DFT results

Compound; Symmetry; Case; Method; Remark; Result; experiment
GeH3Cl; Cmc21; (001) biaxial strain, ε = +2%; r2SCAN+D3(BJ); -; me* 0.58 m0; -
AuSb3O6; P2/m; with the lattice vectors of AuBi3O6; DFT (LDA); -; theoretical band-gap energy 0.43 eV; -
Ga2PN; Pmc21; -; DFT (r2SCAN); -; theoretical min. direct gap 0.592 eV; -
BaPdS2; Cmcm; -1% biaxial strain in the (001) plane; DFT (LDA); -; me* 0.56 m0; -
Al2V3C2N3; R3m; -; PBEsol+DMFT; -; "largest paramagnetic-state d-shell local moment at long times 0.690 μ_B; maximum instantaneous local moment of a d shell 1.882 μ_B; mass enhancement factor 1.524"; -
Co2GdGe2; I4/mmm; shear strain of +1.5% between the [001] and [100] directions; MACE-MPA-0 (machine-learned potential); -; "strain energy per atom 0.909 meV/atom; τ 1.201 GPa"; -
Au4Pt4Zr; I4/mmm; shear strain of +0.75% between the [100] and [001] directions; DFT-PBEsol; -; "electronic DOS in a window of about ±0.2 eV centered on the Fermi energy 0.279 states/eV per atom; strain energy per atom 0.221 meV/atom; τ 0.575 GPa"; -
C2HgN2; I-42d; at 6 GPa; HSE06+D3; -; atomic volume 16.2 Å3/atom; C2HgN2 (I-42d) at ambient pressure: volume 20.90 Å³/atom (diffraction)
PdNi11V2Ca2; I4/mmm; P = 2 GPa; DFT (r2SCAN); -; electronic DOS in a window of about ±0.4 eV centered on the Fermi energy 0.824 states/eV per atom; -
ordered LiMg0.5Cd0.5N; R3m; -; PET-OMat-S (machine-learned potential); -; lowest zone-center optical phonon frequency (negative if imaginary) 156.7 cm-1; -
Pd10VHf; C2/m; -; DFT (r2SCAN); -; atomic volume 15.1 Å3/atom; -
W2In2C; P63/mmc; -; DFT-PBEsol; -; electronic DOS in a window of about ±0.2 eV centered on the Fermi energy 0.526 states/eV per atom; -
Au4Pt2Ca; I4/mmm; -; HISS; -; electronic DOS in a window of about ±0.2 eV centered on the Fermi energy 0.279 states/eV per atom; -
B4P3As; I-42m; -; AM05; doubtful: it includes the strain energy of another functional's geometry; ΔEf -0.33 eV/atom; -
Sc4C2SbAs; P-6m2; (11-20) plane strained biaxially by +1%, remaining dimensions unchanged; DFT (r2SCAN); -; "mean nearest-neighbor separation 2.481 angstrom; shortest center-to-vertex distance in the As coordination polyhedron 2.792 angstrom; longest As–X distance (X = first-shell neighbor) 2.814 angstrom"; -
CdNi5; Cmmm; -; DFT-PBEsol; -; lowest zone-center optical phonon frequency (negative if imaginary) 128.4 cm-1; -